crystal & space group & case & measured & theory & remark & result \\
\hline
trigonal Hf$_4$MoSe$_8$Te$_2$ & No. 156 & - & - & r2SCAN+rVV10 & - & volume 25.2 Å³/atom \\
tetragonal SbAsSe & No. 129 & - & - & PBEsol & - & formation energy 0.02 eV/atom \\
trigonal thallium bismuth selenide Tl$_2$Bi$_2$Se$_5$ & No. 164 & - & - & HSE06 & - & density of states within about 0.2 eV of the Fermi level 0.198 states/eV per atom \\
monoclinic Rb$_2$AsSiH & No. 11 & - & - & PBEsol & - & hole mass (harmonic mean over directions) 0.435 m_e; shear modulus (Hill average) 8.85 GPa; Young's modulus (Hill average) 23.51 GPa; Poisson's ratio (Hill average) 0.328; longitudinal speed of sound in a polycrystal 3.194 km/s \\
orthorhombic Co-Pd compound Co$_3$Pd$_5$ & No. 25 & - & - & EAM (force field) & - & shear modulus (Hill average) 45.83 GPa; Young's modulus (Hill average) 126.8 GPa; Poisson's ratio (Hill average) 0.383; longitudinal speed of sound in a polycrystal 4.729 km/s; transverse speed of sound in a polycrystal 2.060 km/s; elastic Debye temperature 290.0 K \\
Co3AuSn6 & R-3m & - & - & HSEsol & - & calculated band gap 0.00 eV \\
L10 MnGa & P4/mmm & - & - & HSE06 & not the ground state & calculated band gap 0.00 eV \\
γ-ZrH & - & - & - & r2SCAN & without LO-TO splitting & highest zone-center phonon 1320 cm-1 \\
monoclinic zinc nitride ZnN$_6$ & No. 5 & -3% biaxial strain in the (001) plane, other dimensions held & - & AM05 & doubtful & electron effective mass 1.47 m_e \\
orthorhombic Ba$_2$In$_2$O$_5$ & - & - & volume 16.97 Å³/atom (diffraction) & PBEsol & - & volume 16.8 Å³/atom \\
A15 Mo3Ga & Pm-3n & - & volume 15.11 Å³/atom (300 K, diffraction) & MACE-MPA-0 (machine-learned potential) & - & volume 15.4 Å³/atom \\
orthorhombic Sc$_2$Mn$_4$SiGeC$_2$ & No. 38 & - & - & PBEsol & - & volume 12.5 Å³/atom \\
trigonal Co-Pt-Cu compound CoPt$_2$Cu$_2$ & No. 164 & - & - & AM05 & - & density of states within about 0.2 eV of the Fermi level 0.806 states/eV per atom; spin polarisation near the Fermi level -54.24 %; largest spin moment on one atom 1.850 μB \\
Mn2PtAl3 & Pmmm & spins up-down-up-down & - & HISS & doubtful: it relaxed to a cell whose proportions differ from the given one's by over 8% & calculated band gap 0.00 eV \\
orthorhombic CoC$_4$N$_2$H$_4$Br$_2$ & No. 65 & on the lattice of CoC4N2H4Cl2 & - & SOGGA11 & - & calculated band gap 0.00 eV \\
B19 VPt & - & +3.6% uniaxial strain along [100], other dimensions held & - & PBEsol & - & mean Fermi velocity 2.987 10⁵ m/s; energy relative to the unstrained cell 24.12 meV/atom; uniaxial stress, positive in tension 14.85 GPa \\